Simulation summary

Crystal	Symmetry	System	measured	Theory	Mean atomic volume [Å³ per atom]
Zr2Ir3CuSi4	P-4m2	+2% biaxial strain in the (001) plane	-	r2SCAN	15.7
L10 TiRh	-	-	volume = 14.60 Å³/atom (diffraction)	r2SCAN	14.8
C16H12N8Se2	P-1	at 3 GPa	-	rVV10	9.3
Mn2Pt2PdNi	P4mm	-	-	PBEsol	13.7
VRu2MoN4	P-3m1	-	-	SevenNet-0 (machine-learned potential)	9.3
MoCo2Al	Fm-3m	spins parallel	-	PBEsol	12.3
TiSn3O8	Immm	-2% biaxial strain in the (001) plane	-	HSE06	11.3
Sn3Bi2Se6	P-31m	-	-	r2SCAN	29.7